Calculated properties

crystal & space group & case & measured & theory & remark & volume [Å^3/atom] \\
\hline
InBi & P4/nmm & - & volume 29.88 Å³/atom (diffraction) & GGA-PBEsol & doubtful: it relaxed to a cell whose proportions differ from the given one's by over 8% & 29 \\
C10H14N4O3 & P-1, No. 2 & 2 GPa & C10H14N4O3 (P-1) at ambient pressure: volume 9.83 Å³/atom (298 K, diffraction) & HSE06+D3(BJ) & doubtful: the cell isn't fully relaxed & 8 \\
SnSi5C3Ge3 & P3m1, No. 156 & - & - & PET-MAD-S 1.6 (machine-learned potential) & - & 15 \\
MnCu4In & F-43m & spins parallel & - & OFR2 & - & 13 \\
ZnNiCoO4 & Imma, No. 74 & - & - & PET-OMat-S (machine-learned potential) & - & 10 \\
PdMoTiHf & P4mm, No. 99 & - & - & r²SCAN & - & 17 \\
C16H4F6P2S2 & P-1 & - & - & r2SCAN+D3(BJ) & - & 12 \\
Al4Hf5 & P63/mcm, No. 193 & - & - & MACE-MPA-0 (machine-learned potential) & - & 19 \\
Zn2Hg4S3Te3 & P3m1, No. 156 & 1.5 GPa & - & SOGGA & - & 27 \\
Ti5Mo4Ir & P4/mmm & - & - & LDA & - & 15 \\
Tl2PbBr4 & C2/m & -3.6% uniaxial strain along [100] & - & r²SCAN & - & 36 \\
GaCd2LiTe4 & I-42m, No. 121 & - & - & vdW-DF-C09 & - & 33 \\